compound	symmetry	functional	calculated maximum gap around the Fermi energy [eV]	calculated energy separation between the highest filled and lowest empty states [eV]	experiment
monoclinic LiBi4Nb3O14	C2/c, no. 15	DD-r2SCANH	4.560	4.560	band gap = 3.0 eV (UV-visible spectra)